NiMn(BO3)F (Pna2_1) by r2SCAN+U → site magnetic moment (max.) 4.20 μB, saturation magnetic polarisation Js 0.00 T, energy by which FM order is favored over the best competing order -18 meV per magnetic atom
LiMnRe3O12 (Pm) by PBE+U → mean atomic volume 23.6 Å^3/atom
Cs2CdPdF6 (Fm-3m) by r2SCAN+rVV10 → modulus of elasticity in shear 31 GPa, Young's modulus 82 GPa
NaAgZr2F11 (P-1) by r2SCAN → E_form -3.36 eV per atom
Ba2HfTe4 (Cmmm) by r2SCAN+rVV10 → ρ 5.23 g/cm³, crystal binding energy relative to isolated atoms 4.52 eV per atom
Rb2MnVF6 (P-6m2) by r2SCAN+U → E_form -3.02 eV per atom
Ba3In2S5I2 (I4/mmm) by r2SCAN → ρ 4.76 g/cm³, energy above the convex hull of competing phases 96 meV atom⁻¹, crystal binding energy relative to isolated atoms 3.97 eV per atom
ordered Ba0.5Ca1.5SiO4 (P-3m1) by r2SCAN → computed band gap 5.12 eV
Ba4OTe3 (P4/nmm) by HSE06 → computed band gap 2.44 eV
Ba2GeS4 (Pnma) by r2SCAN+rVV10 → net spin moment 0.00 μB per atom
CdIBr (P3m1) by PBE → net spin moment 0.00 μB per atom
CdMnOF2 (Cc) by r2SCAN+U → ρ 5.55 g/cm³
LuAuAl (Pnma) by r2SCAN → modulus of elasticity in shear 51 GPa, Young's modulus 132 GPa
KScO2 (R-3m) by HSE06 → computed band gap 5.36 eV
K2HfI6 (I4/m) by HSE06 → computed direct band gap 3.10 eV
NiRhF7 (C2/m) by r2SCAN+U → ρ 3.64 g/cm³, energy above the convex hull of competing phases 28 meV atom⁻¹
Ca2WPN5 (P4/nmm) by r2SCAN → ρ 5.34 g/cm³, crystal binding energy relative to isolated atoms 5.38 eV per atom
V2F5 (C2/c) by r2SCAN+U → computed direct band gap 0.79 eV
Li2MgGe5 (I-42d) by HSE06 → computed direct band gap 1.32 eV
Mn2N (P4/mmm) by r2SCAN → net spin moment 0.00 μB per atom
Mn2HF3 (P2_1) by r2SCAN+U → net spin moment 0.00 μB per atom
La2ZrS5 (Pbam) by r2SCAN+rVV10 → computed band gap 0.42 eV
Rb2ZnGeSe4 (I-42m) by a fit to the RPA's screening (on r2SCAN's bands) → reciprocal screening length 1.20 Å⁻¹
Co3Zn (Pm-3m) by r2SCAN → site magnetic moment (max.) 1.87 μB, saturation magnetic polarisation Js 1.34 T, magnitude of the spin polarization at the Fermi level 67 %, energy by which FM order is favored over the best competing order 107 meV per magnetic atom
BaGd2F8 (C2/m) by r2SCAN → occupied Ba p-band center -8.75 eV, F p-band minimum minus Ba p-band maximum 4.93 eV
ZnHfNb2O8 (P2) by HSE06 → computed direct band gap 4.98 eV
KBa2Te2 (P4/nmm) by r2SCAN (remark: the magnetic order is undecided) → site magnetic moment (max.) 0.01 μB, saturation magnetic polarisation Js 0.01 T, magnitude of the spin polarization at the Fermi level 34 %, energy by which FM order is favored over the best competing order 4 meV per magnetic atom
NaZnAs (P-6m2) by HSE06 → E_form -0.46 eV per atom
h-LiMnBO3 by PBEsol → mean atomic volume 9.8 Å^3/atom; vs experiment: volume 10.11 Å³/atom (diffraction)
ScBe2 (Fd-3m) by PBE → net spin moment 0.00 μB per atom
LaCdBiO (P4/nmm) by PBE → mean atomic volume 24.4 Å^3/atom
La3Ti2O4N3 (I-4m2) by HSE06 → mean atomic volume 13.2 Å^3/atom